First-principles data

| Crystal | Space group | System | experiment | Theory | Remark | Result |
|---|---|---|---|---|---|---|
| VNb2TaC4 | R-3m | Ge atom occupying a C lattice site (next to 3 Nb and 3 Ta), 1 in every 16 substituted | - | HSE06 | - | density of states within about 0.4 eV of the Fermi energy 0.302 states/eV per atom |
| PdNiGa | P4/nmm | Ge atom occupying a Ga lattice site, 1 in every 8 substituted | - | r2SCAN | - | density of states within about 0.4 eV of the Fermi energy 0.555 states/eV per atom |
| NiHfP2 | P4/nmm | Au substituting for Ni, 1 in 8 | - | HSE06 | - | density of states within about 0.4 eV of the Fermi energy 0.236 states/eV per atom |
| HfTi2N | Cmmm | Pb atom occupying a Ti lattice site, 1 in every 18 substituted | - | PBEsol | - | density of states within about 0.4 eV of the Fermi energy 0.593 states/eV per atom |
| SrMg6Al2 | P4/mmm | neutral Sr-on-Mg antisite (site 1 of 3), supercell size: 72 atoms | - | PBEsol | - | density of states within about 0.4 eV of the Fermi energy 0.462 states/eV per atom |
| Nb2TiSe6 | - | As atom occupying a Se lattice site (next to 1 Nb and 2 Ti) in a sheet, 1 in every 18 substituted | - | r²SCAN+rVV10 | - | density of states within about 0.4 eV of the Fermi energy 0.452 states/eV per atom |
| FePt2Ni | P4/mmm | - | - | PBEsol | - | density of states within about 0.4 eV of the Fermi energy 0.944 states/eV per atom; near-EF spin polarization -51.60 %; largest single-site spin moment (m_max) 3.179 μ_B |
| CoIn8 | P31m | neutral In vacancy (next to 1 Co and 8 In), 27-atom cell | - | HSE06 | - | density of states within about 0.4 eV of the Fermi energy 0.431 states/eV per atom |
| La2Cu3Ga | Fmmm | Pd atom occupying a Cu lattice site (site 2 of 2), 16.7% Pd doping | - | HSE06 | - | density of states within about 0.4 eV of the Fermi energy 0.645 states/eV per atom |
| Mo3Al2C | P4132 | - | - | MS0 | - | density of states within about 0.4 eV of the Fermi energy 0.628 states/eV per atom |
| Nb2Sn | I4/mmm | neutral vacancy on the Nb sublattice, supercell size: 27 atoms | - | OFR2 | - | density of states within about 0.4 eV of the Fermi energy 0.602 states/eV per atom |
| TiTaV2Ge2 | P4mm | Sc atom occupying a Ta lattice site, 1 in every 4 substituted | - | r2SCAN | - | density of states within about 0.4 eV of the Fermi energy 0.477 states/eV per atom |
| BaSi2 | P6/mmm | neutral native Ba interstitial, supercell size: 36 atoms | - | PBEsol | - | density of states within about 0.4 eV of the Fermi energy 0.485 states/eV per atom |
| Ti3Ta3Ge4 | C2 | - | - | vdW-DF3-opt1 | - | density of states within about 0.4 eV of the Fermi energy 0.406 states/eV per atom |
| HfZr3Sb2P2 | P3m1 | neutral Hf-on-Sb antisite (next to 3 Hf and 3 Zr), supercell size: 32 atoms | - | MS-PBEl | - | density of states within about 0.4 eV of the Fermi energy 0.468 states/eV per atom |
| HfTiGe | P4/nmm | Nb atom occupying a Hf lattice site, 1 in every 8 substituted | - | HSE06 | - | density of states within about 0.4 eV of the Fermi energy 0.569 states/eV per atom |
| corundum-type V2O3 | - | Mg atom occupying a vanadium lattice site, 25% Mg doping | - | r2SCAN | - | density of states within about 0.4 eV of the Fermi energy 0.460 states/eV per atom; near-EF spin polarization 99.98 %; total spin moment per cell 5 μ_B; largest single-site spin moment (m_max) 1.444 μ_B |
| L12 TiCo3 | Pm-3m | Li atom occupying a Ti lattice site, 1 in every 8 substituted | - | r2SCAN | doubtful | density of states within about 0.4 eV of the Fermi energy 0.701 states/eV per atom; near-EF spin polarization -86.96 %; total spin moment per cell 25.04 μ_B; largest single-site spin moment (m_max) 1.476 μ_B |
| Mg2YAu | F-43m | Sc atom occupying an Y lattice site, 1 in every 8 substituted | - | MS2 | - | density of states within about 0.4 eV of the Fermi energy 0.505 states/eV per atom |
| La14YAl | P4/mmm | neutral vacancy on the La sublattice (site 2 of 5), supercell size: 32 atoms | - | HSE06 | - | density of states within about 0.4 eV of the Fermi energy 1.233 states/eV per atom |
| ZrMn6Ge6 | P6/mmm | - | ordered moment = 2.06 μB (for Mn, 300 K, neutron powder diffraction) | HSE06 | doubtful: the cell isn't fully relaxed | density of states within about 0.4 eV of the Fermi energy 0.415 states/eV per atom; near-EF spin polarization -36.02 %; largest single-site spin moment (m_max) 3.761 μ_B |
| HfMo23Ge8 | I-4m2 | - | - | HSE06 | - | density of states within about 0.4 eV of the Fermi energy 0.400 states/eV per atom |
| FePd9Sn2 | P4/mmm | neutral interstitial O, supercell size: 24 atoms | - | MVS | - | density of states within about 0.4 eV of the Fermi energy 0.447 states/eV per atom; near-EF spin polarization -21.40 %; total spin moment per cell 8.95 μ_B; largest single-site spin moment (m_max) 3.558 μ_B |
| ordered Sn0.4Si0.1Ge0.5 | Cm | - | - | optPBE-vdW | - | density of states within about 0.4 eV of the Fermi energy 0.091 states/eV per atom |
| Ca2Ni2GaC | Immm | - | - | HISS | - | density of states within about 0.4 eV of the Fermi energy 0.272 states/eV per atom |
| Mg15Sc | P-6m2 | - | - | HSE12s | - | density of states within about 0.4 eV of the Fermi energy 0.414 states/eV per atom |
| MnWN2 | P63/mmc | - | - | HSE06 | - | density of states within about 0.4 eV of the Fermi energy 0.108 states/eV per atom; near-EF spin polarization 14.49 %; largest single-site spin moment (m_max) 4.101 μ_B |
| Ag9Cu3Sn4 | Pm | Ge atom occupying a Sn lattice site (site 4 of 4), 1 in every 8 substituted | - | PBEsol | - | density of states within about 0.4 eV of the Fermi energy 0.287 states/eV per atom |
| YCoGa | P31m | Al atom occupying a Ga lattice site, 1 in every 9 substituted | - | r²SCAN+SOC | doubtful: the cells may differ in a second way, such as a distortion that only some of them made, so their differences needn't come from the stated change | density of states within about 0.4 eV of the Fermi energy 0.763 states/eV per atom |
| HfNb2Mo3 | P4/mmm | - | - | HSE06 | - | density of states within about 0.4 eV of the Fermi energy 0.901 states/eV per atom |
| MnAu14Ge | Amm2 | neutral vacancy on the Au sublattice (site 5 of 7), supercell size: 32 atoms | - | HISS | - | density of states within about 0.4 eV of the Fermi energy 0.270 states/eV per atom; near-EF spin polarization -2.27 %; largest single-site spin moment (m_max) 4.613 μ_B |
| PbO2 | Pnma | S substituting for O (4-fold site), 6.25% S | - | r2SCAN | doubtful: the average over energy may be far from the value at the Fermi level itself, and can even change the other way | density of states within about 0.4 eV of the Fermi energy 0.250 states/eV per atom |